Within WC, YCu2Zn3 [P6/mmm] is found to have an electronic density of states near the Fermi level (within about 0.2 eV) of 0.473 states/eV per atom. NbSi3C4 [Cm] was studied in GFN1-xTB (tight binding), where its electronic density of states near the Fermi level (within about 0.2 eV) equals 0.780 states/eV per atom. Within v2-sregTM, HfZrBi2S2 [Imm2] is found to have an electronic density of states near the Fermi level (within about 0.2 eV) of 0.259 states/eV per atom. Cu3BiTe4 [C2/m] was studied in TM, where its electronic density of states near the Fermi level (within about 0.2 eV) equals 0.405 states/eV per atom. YNi2Ga2C [P4/mmm] was studied in WC, where its electronic density of states near the Fermi level (within about 0.2 eV) equals 0.440 states/eV per atom. Ni2GaAl [P4/mmm] was studied in rSCAN, where its electronic density of states near the Fermi level (within about 0.2 eV) equals 0.412 states/eV per atom, its mean Fermi velocity ⟨vF⟩ equals 7.233 10⁵ m/s and its relative total energy (Fm-3m phase taken as zero) equals -3.42 meV/atom. WNb2Al [P4/mmm] was studied in r²SCAN+SOC, where its electronic density of states near the Fermi level (within about 0.2 eV) equals 0.652 states/eV per atom and its mean Fermi velocity ⟨vF⟩ equals 3.052 10⁵ m/s. Within r²SCAN, Ca2NiPd [Fm-3m] (on the lattice of Ca2PtPd) is found to have an electronic density of states near the Fermi level (within about 0.2 eV) of 0.405 states/eV per atom and a spin polarization near EF of -21.74 %. Within HISS, MgSrCu2 [P63/mmc] is found to have an electronic density of states near the Fermi level (within about 0.2 eV) of 0.418 states/eV per atom. Within r²SCAN, SrNiAuCd [R3m] (+4.5% biaxial strain in the (11-20) plane, other dimensions held) is found to have an electronic density of states near the Fermi level (within about 0.2 eV) of 0.473 states/eV per atom, a mean Fermi velocity ⟨vF⟩ of 5.441 10⁵ m/s, an energy difference ΔE with respect to the unstrained lattice of 29.11 meV/atom and an average in-plane stress (tensile positive) of 4.041 GPa. Within HSE06, Ba2Zn [Amm2] (on the lattice of Ba2Au) is found to have an electronic density of states near the Fermi level (within about 0.2 eV) of 0.847 states/eV per atom and a mean Fermi velocity ⟨vF⟩ of 2.678 10⁵ m/s. Within HSE06, Pd2AuZn6 [P-62m] is found to have an electronic density of states near the Fermi level (within about 0.2 eV) of 0.245 states/eV per atom. CuMnAs [P4/nmm] (-1% biaxial strain in the (001) plane) was studied in r²SCAN (remark: not the ground state; doubtful: it relaxed to a cell whose proportions differ from the given one's by over 8%), where its electronic density of states near the Fermi level (within about 0.2 eV) equals 0.398 states/eV per atom, its spin polarization near EF equals -21.28 %, its largest local magnetic moment (spin contribution) equals 4.168 μB, its energy difference ΔE with respect to the unstrained lattice equals 1.310 meV/atom and its average in-plane stress (tensile positive) equals -1.204 GPa. In experiments on CuMnAs (tetragonal Cu2Sb type, P4/nmm), the ordered moment is 3.6 μB (film, for Mn, 300 K, neutron diffraction). ZrTiMoPd [F-43m] was studied in HSE06, where its electronic density of states near the Fermi level (within about 0.2 eV) equals 0.354 states/eV per atom and its mean Fermi velocity ⟨vF⟩ equals 4.690 10⁵ m/s. Hf2NbBi [P4/mmm] was studied in rVV10, where its electronic density of states near the Fermi level (within about 0.2 eV) equals 0.697 states/eV per atom and its mean Fermi velocity ⟨vF⟩ equals 4.317 10⁵ m/s. Rh2Sb [Fm-3m] was studied in PBEsol, where its electronic density of states near the Fermi level (within about 0.2 eV) equals 0.406 states/eV per atom, its mean Fermi velocity ⟨vF⟩ equals 7.243 10⁵ m/s, its G_VRH equals 57.10 GPa, its modulus of elasticity (Hill average) equals 155.1 GPa, its elastic modulus C11 equals 268.2 GPa and its elastic modulus C12 equals 139.2 GPa. HfSn2 [Cmcm] (-1.5% biaxial strain in the (001) plane) was studied in r²SCAN+rVV10, where its electronic density of states near the Fermi level (within about 0.2 eV) equals 0.333 states/eV per atom. Within HSE06, NbTa2Mo6 [P-31m] is found to have an electronic density of states near the Fermi level (within about 0.2 eV) of 0.407 states/eV per atom. Within optB88-vdW, IrPdSi2 [Pmn21] is found to have an electronic density of states near the Fermi level (within about 0.2 eV) of 0.187 states/eV per atom. Within optB88-vdW, Zr3Hg [Pm-3n] is found to have an electronic density of states near the Fermi level (within about 0.2 eV) of 0.778 states/eV per atom. Within r²SCAN, BaAlIn3 [I4mm] is found to have an electronic density of states near the Fermi level (within about 0.2 eV) of 0.236 states/eV per atom, a direction-averaged Drude plasma frequency of 3.908 eV, an intraband plasma energy for polarisation parallel to the basal plane of 4.449 eV, a (ρλ)_avg over directions of 30.86 10⁻¹⁶ Ω m², a (ρλ)_ab of 24.67 10⁻¹⁶ Ω m² and a ρλ product along [001] of 61.94 10⁻¹⁶ Ω m². Within AM05, IrNiSn4 [P4/mmm] is found to have an electronic density of states near the Fermi level (within about 0.2 eV) of 0.324 states/eV per atom. PtSiP2 [P-4m2] was studied in r²SCAN-L, where its electronic density of states near the Fermi level (within about 0.2 eV) equals 0.283 states/eV per atom and its mean Fermi velocity ⟨vF⟩ equals 5.793 10⁵ m/s. Au2SbCuIn2 [P-4m2] was studied in r²SCAN, where its electronic density of states near the Fermi level (within about 0.2 eV) equals 0.306 states/eV per atom. MoAs2 [C2/m] (+6.75% shear strain between [001] and [010]) was studied in r²SCAN+SOC, where its electronic density of states near the Fermi level (within about 0.2 eV) equals 0.305 states/eV per atom. Within PBEsol, TiTa2Si6 [C222] is found to have an electronic density of states near the Fermi level (within about 0.2 eV) of 0.240 states/eV per atom, a G_VRH of 145.9 GPa, a modulus of elasticity (Hill average) of 346.1 GPa, a Poisson's ratio from the Hill-averaged bulk and shear moduli of 0.186, a speed of sound (longitudinal, polycrystalline) of 7.076 km/s and a vt (polycrystal) of 4.397 km/s. YNi2Zn4 [I4/mmm] was studied in HISS, where its electronic density of states near the Fermi level (within about 0.2 eV) equals 0.354 states/eV per atom. Sc2Ni2Ge [Immm] (+2% biaxial strain in the (010) plane) was studied in r²SCAN+rVV10, where its electronic density of states near the Fermi level (within about 0.2 eV) equals 0.656 states/eV per atom, its energy difference ΔE with respect to the unstrained lattice equals 8.675 meV/atom and its average in-plane stress (tensile positive) equals 4.389 GPa. Within r²SCAN, WTa2Pt [P4/mmm] (on the lattice of WMo2Pt) is found to have an electronic density of states near the Fermi level (within about 0.2 eV) of 1.039 states/eV per atom. CsAu2F3 [Immm] (on the lattice of CsAg2F3) was studied in PBEsol, where its electronic density of states near the Fermi level (within about 0.2 eV) equals 0.319 states/eV per atom. L10 VIr [P4/mmm] (+3.6% shear strain between [110] and [001]) was studied in TPSS, where its electronic density of states near the Fermi level (within about 0.2 eV) equals 1.083 states/eV per atom, its mean Fermi velocity ⟨vF⟩ equals 4.433 10⁵ m/s, its energy difference ΔE with respect to the unstrained lattice equals 9.279 meV/atom and its shear stress component equals 5.986 GPa. Within LDA, Ru4PtNi [Cmmm] (on the lattice of Fe4PtNi) is found to have an electronic density of states near the Fermi level (within about 0.2 eV) of 0.851 states/eV per atom.